trigonal Cr2NbC3 [No. 164]; SevenNet-0 (machine-learned potential); bulk modulus 306 GPa
trigonal CoPtNi [No. 156]; DFT (r2SCAN); near-Fermi-level density of states (DOS, window half-width ≈ 0.2 eV) 0.974 states/eV per atom; Fermi-surface average of vF 3.811 10⁵ m/s; electron spin polarization in an energy window around EF -68.88 %; largest single-site spin moment (m_max) 2.006 Bohr magnetons
RbNaLi2O2 [Pmn21], +2.4% uniaxial strain along [001], other dimensions held; DFT (PBEsol); mean nearest-neighbour (NN) spacing 2.102 Å; shortest center-to-vertex distance in the Na coordination polyhedron 2.247 Å; d_max from Na to its first coordination shell 2.496 Å
Si5C4Ge [P3m1]; DFT (PBEsol); length of lattice vector a 3.042 Å; length of lattice vector c 15.40 Å; density 3.513 g/cc; mean nearest-neighbour (NN) spacing 1.935 Å; shortest center-to-vertex distance in the C coordination polyhedron 1.868 Å; d_max from C to its first coordination shell 1.896 Å
cubic zirconium(III) nitride [No. 225], lattice fixed to that of NbN; PW91; computed bandgap 0.00 eV [expt.: unstrained ZrN (Fm-3m): band gap 0 eV (a metal, no gap)]
trigonal InAl5N6 [No. 156], sheared by +5.4% between the [1-100] and [11-20] axes; PET-MAD-S 1.6 (machine-learned potential); ΔE vs. the undeformed cell 11.39 meV/atom; shear stress τ 6.029 GPa
w-boron nitride [No. 186], -3% equibiaxial strain in (10-10), other strain components zero; DFT (PBE); lowest Γ-point phonon frequency excluding acoustic modes (imaginary reported as negative) 475.9 cm^-1
CsScSeTe [Pmm2]; SevenNet-l3i5 (machine-learned potential) (remark: without LO-TO splitting); highest Γ-point phonon frequency 228 cm^-1
tetragonal Ge4SnS3Te2 [No. 107]; DFT (r2SCAN); density 4.949 g/cc; mean nearest-neighbour (NN) spacing 2.622 Å; length of lattice vector a 3.915 Å; length of lattice vector c 33.30 Å; mean bond length between the Ge site and its 6 nearest neighbours 2.823 Å
FeGe2SeTe2 [P3m1]; DFT (LDA) (remark: not the ground state); net magnetization 0.33 μB per atom
cubic ErGa3 [No. 221], at 15 GPa; DFT (PBE) (remark: doubtful: the run may have ended in a false, metastable or unconverged electronic or spin state); net magnetization 0.63 μB per atom
GaS [R-3m], -2% uniaxial strain along [1-100]; PBE+D3(BJ) (remark: without LO-TO splitting); highest Γ-point phonon frequency 373 cm^-1 [expt.: GaS (3R rhombohedral R-3m): highest zone-centre phonon 362 cm⁻¹ (film, Raman)]
orthorhombic lead zirconate titanate 50/50 [No. 38], under uniaxial strain of +1% in the [100] direction; DFT (LDA) (remark: doubtful); electron effective mass m* 0.45 m₀
HgZnS2 [R3m], +3% biaxial strain in the (0001) plane, other dimensions held; DFT (PBE); ΔE vs. the undeformed cell 14.99 meV/atom; average of the two in-plane principal stresses (tension taken as positive) 3.342 GPa
tetragonal RuPd2NiGe2 [No. 115], (001) in-plane biaxial strain of -0.5%; DFT (PBEsol); V/N 14.1 A^3/atom
tetragonal SnSi2 [No. 119], (110) in-plane biaxial strain of +0.8%; DFT (PBEsol); ΔE vs. the undeformed cell 1.142 meV/atom; average of the two in-plane principal stresses (tension taken as positive) 0.934 GPa
monoclinic Fe4PtNi5 [No. 10], (100) in-plane biaxial strain of -4.5%; DFT (PBEsol); near-Fermi-level density of states (DOS, window half-width ≈ 0.2 eV) 0.923 states/eV per atom; electron spin polarization in an energy window around EF -46.87 %; largest single-site spin moment (m_max) 2.607 Bohr magnetons; ΔE vs. the undeformed cell 72.25 meV/atom; average of the two in-plane principal stresses (tension taken as positive) -22.68 GPa
rhombohedral SrSb2Cr2O8 [No. 148]; DFT (r2SCAN); net magnetization 0.46 μB per atom
Pb3SSeTe [I4mm]; RPBE; enthalpy of formation -0.55 eV/atom
monoclinic sodium chromium oxide [No. 12]; DFT (PBE); computed bandgap 1.66 eV
hexagonal La2HfN2Se2 [No. 187]; DFT (r2SCAN) (remark: doubtful: the gap is so narrow that the bands may be inverted); electron effective mass m* 0.20 m₀
trigonal Zr2Pt3S2Se8 [No. 164], under uniaxial strain of +1.2% in the [11-20] direction; optB88-vdW; near-Fermi-level density of states (DOS, window half-width ≈ 0.4 eV) 0.188 states/eV per atom
trigonal ordered Hg0.5Cd0.5Se [No. 156]; hybrid DFT (HSE06); computed bandgap 0.51 eV
trigonal MoReS3Se [No. 156]; DFT (PBE); net magnetization 0.05 μB per atom
monoclinic ordered Mg0.4Zn0.6O [No. 8]; DFT (r2SCAN) (remark: doubtful); harmonic average of the effective mass of holes over crystal directions 0.843 m₀
tetragonal ReMoO6 [No. 90], (100) in-plane biaxial strain of -1%; DFT (PBEsol); near-Fermi-level density of states (DOS, window half-width ≈ 0.4 eV) 0.155 states/eV per atom; ΔE vs. the undeformed cell 2.589 meV/atom; average of the two in-plane principal stresses (tension taken as positive) -2.934 GPa
BiSb3Se3Te3, sheet, +3% in-plane uniaxial strain perpendicular to the shortest lattice vector, other dimensions fixed; PBE+D3(BJ); ΔE vs. the undeformed cell 5.253 meV/atom; uniaxial membrane stress (negative in compression) 1.778 N/m
hexagonal LaMg3Si2 [No. 191]; PET-OMAD-S (machine-learned potential) (remark: without LO-TO splitting); highest Γ-point phonon frequency 361 cm^-1
Cs2Cu2Cl3I3 [Cm]; DFT (PBE); electron spin polarization in an energy window around EF -37.36 %
ThAu [Cmcm], +3% biaxial strain in the (001) plane; LDA+SOC (remark: doubtful); Fermi-surface average of vF 3.012 10⁵ m/s
orthorhombic ordered Ga0.25Al0.75As [No. 38]; GLLB-SC; computed bandgap 1.93 eV [expt.: Ga0.25Al0.75As (alloy, F-43m): band gap 2.0 eV (300 K, indirect, Schottky barrier photoresponse)]
willemite-II Si3N4 [I-43d], +3% biaxial strain in the (001) plane; DFT (PBE); static dielectric constant κ 9.7 [expt.: unstrained Si3N4 (phase not stated): static permittivity 7.4]